We ran DFT-LDA on the (11-20) surface of HfTiC (space group R3m) (6.3 Å film) and found that its work function φ is 3.0 eV.
When niobium metal(110) (18.5 Å film) is calculated with GGA-PBEsol, the work function φ is 4.6 eV. In the lab, the (110) surface of Nb (Im-3m) shows a work function of 4.63 eV ((110) face).
When a thin (110)-oriented layer of AgSe (about 10 Å thick) is calculated with GGA-PBEsol, the work function φ is 5.9 eV.
When FeSi-type ruthenium monosilicide(001) (21.3 Å film) is calculated with r2SCAN meta-GGA, the work function φ is 4.6 eV.